DFT results

formula & space group & case & theory & result & observed \\
\hline
tetragonal BiAuCaKRb & P4/nmm, tetragonal & - & r2SCAN & magnetic moment per atom 0.0 Bohr magnetons per atom & - \\
hexagonal YHSe & P$\bar{6}$m2, hexagonal & - & HSE06 & magnetic moment per atom 0.0 Bohr magnetons per atom & - \\
monoclinic N$_{3}$H$_{12}$Ga$_{2}$P$_{3}$O$_{12}$ & C2/c, monoclinic & - & r2SCAN & ΔE$_{f}$ -1.5 eV per atom & - \\
tetragonal Ru$_{2}$TiHf & P4/mmm, tetragonal & compare: mixture & BEEF-vdW & BEEF-vdW formation energy -0.757 eV per atom; BEEF-vdW ensemble spread in E$_{form}$ 0.054 eV per atom; ensemble spread of the energy of decomposition into competing phases 6 meV per atom; ensemble probability of stability against decomposition into its competing phases 0.0 % & - \\
orthorhombic MnTiAs & Pnma, orthorhombic & - & r2SCAN & volumetric mass density 6.74 g/cm3; E$_{hull}$ (compound itself excluded from the hull) -54 meV per atom; cohesive energy per atom 4.35 eV per atom; density of states at the Fermi energy 0.26 per eV per atom & - \\
cubic PbIn$_{3}$ & Pm$\bar{3}$m, cubic & - & r2SCAN+rVV10 & ΔE$_{f}$ 0.0 eV per atom & - \\
PbSnS2 & P21/m & - & r2SCAN+rVV10 & magnetic moment per atom 0.0 Bohr magnetons per atom & - \\
Cs3PdClF4 & Imm2 & - & r2SCAN+rVV10 & ΔE$_{f}$ -2.3 eV per atom & - \\
cubic InPdMg & F$\bar{4}$3m, cubic & - & r2SCAN & volume 21 Å³/atom & - \\
TlBO2 & P21 & - & HSE06 & calculated direct gap E$_{g}$^dir 3.94 eV & - \\
Li2AlSn4 & P4/mbm & - & r2SCAN & ΔE$_{f}$ -0.1 eV per atom & - \\
Rb2C6H & P-3m1 & - & r2SCAN+rVV10 & volume 16 Å³/atom & - \\
rhombohedral TaTe$_{2}$ & R3m, rhombohedral & - & r2SCAN+rVV10 & volume 28 Å³/atom & TaTe2 (C2/m): volume 26.32 Å³/atom (diffraction) \\
trigonal V$_{5}$Tl$_{3}$O$_{14}$ & P31m, trigonal & - & r2SCAN & ΔE$_{f}$ -2.2 eV per atom & - \\
Ca2AuIn & P4/mmm & - & r2SCAN & current spin polarization P (majority minus minority) 0.0 % & - \\
orthorhombic NiMg$_{2}$Y & Cmcm, orthorhombic & - & r2SCAN & magnetic moment per atom 0.0 Bohr magnetons per atom & - \\
rhombohedral Sn$_{2}$LiCsO$_{3}$ & R$\bar{3}$c, rhombohedral & - & r2SCAN+rVV10 & highest hole effective mass in any crystal direction 0.59 m_0; VB1–VB2 splitting at the VBM 1.03 eV; smallest splitting between the lowest and next conduction bands near the conduction band minimum 0.80 eV; minimum splitting between the top two valence bands near the VBM 0.79 eV & - \\
trigonal Bi$_{3}$NaS$_{2}$ & P$\bar{3}$m1, trigonal & - & r2SCAN & volumetric mass density 7.19 g/cm3; E$_{hull}$ (compound itself excluded from the hull) 157 meV per atom; cohesive energy per atom 2.73 eV per atom & - \\
monoclinic BeCN$_{2}$ & Pc, monoclinic & - & HSE06 & calculated bandgap 3.1 eV & - \\
tetragonal UK$_{2}$O$_{4}$ & I4/mmm, tetragonal & - & r2SCAN+rVV10 & ΔE$_{f}$ -2.9 eV per atom & formation enthalpy -1920 kJ/mol, or -2.843 eV/atom (298.15 K, solution calorimetry) \\
kotoite-type Mn$_{3}$B$_{2}$O$_{6}$ & - & - & r2SCAN+U & minimum splitting between the top two valence bands near the VBM 0.01 eV; m$_{h}$* along the lightest direction 4.15 m_0; highest hole effective mass in any crystal direction 24 m_0; VB1–VB2 splitting at the VBM 0.16 eV; abs(E$_{c}$↑ − E$_{c}$↓) 0.00 eV; splitting between the spin-up and spin-down valence band maxima 0.00 eV & - \\
rhombohedral PbGe$_{3}$Te$_{4}$ & R3m, rhombohedral & - & r2SCAN & highest hole effective mass in any crystal direction 0.41 m_0; DOS effective mass m$_{d}$* for holes 1.48 m_0; VB1–VB2 splitting at the VBM 1.06 eV; minimum splitting between the top two valence bands near the VBM 0.32 eV; p-type Fermi surface complexity factor N$_{v}$*K* 10.4 & - \\
monoclinic InCsSbBr$_{7}$ & Cm, monoclinic & - & r2SCAN+rVV10 & volumetric mass density 4.27 g/cm3; E$_{hull}$ (compound itself excluded from the hull) 41 meV per atom; cohesive energy per atom 2.74 eV per atom & - \\
tetragonal LiKSe & P4/nmm, tetragonal & - & r2SCAN+rVV10 & volumetric mass density 2.89 g/cm3; E$_{hull}$ (compound itself excluded from the hull) -59 meV per atom; cohesive energy per atom 3.17 eV per atom & - \\
hexagonal CuKP & P6$_{3}$/mmc, hexagonal & - & r2SCAN+rVV10 & calculated bandgap 0.0 eV & - \\
orthorhombic ZnPtC$_{4}$N$_{4}$ & Immm, orthorhombic & no spin & r2SCAN & ΔE$_{f}$ 0.1 eV per atom & - \\
tetragonal Ti$_{2}$Th$_{3}$N$_{6}$ & I4/mmm, tetragonal & - & r2SCAN & intrinsic resistivity at 300 K 117 micro-ohm cm & - \\
BaTb2O4 & Pnma & - & r2SCAN & volumetric mass density 7.81 g/cm3; E$_{hull}$ (compound itself excluded from the hull) -30 meV per atom & - \\
trigonal ScZn$_{2}$KS$_{4}$ & P$\bar{3}$m1, trigonal & - & r2SCAN & magnetic moment per atom 0.0 Bohr magnetons per atom & - \\
orthorhombic ZnICl & Cmc2$_{1}$, orthorhombic & - & r2SCAN & magnetic moment per atom 0.0 Bohr magnetons per atom & - \\
cubic BaSnO3 & Pm-3m & - & HSE06 & calculated direct gap E$_{g}$^dir 3.05 eV; calculated band gap in the presence of spin-orbit coupling 2.61 eV; volumetric mass density 7.21 g/cm3; E$_{hull}$ (compound itself excluded from the hull) -27 meV per atom & smallest direct gap 3.57 eV (cubic perovskite, single crystal, 300 K, STEM-EELS), band gap 2.95 eV (cubic perovskite, single crystal, optical transmission), density 7.24 g/cm³ (cubic, 298 K) \\
NaCaCu2Ge2 & P-3m1 & - & r2SCAN & volumetric mass density 5.07 g/cm3; E$_{hull}$ (compound itself excluded from the hull) 132 meV per atom; cohesive energy per atom 3.33 eV per atom; density of states at the Fermi energy 0.41 per eV per atom & - \\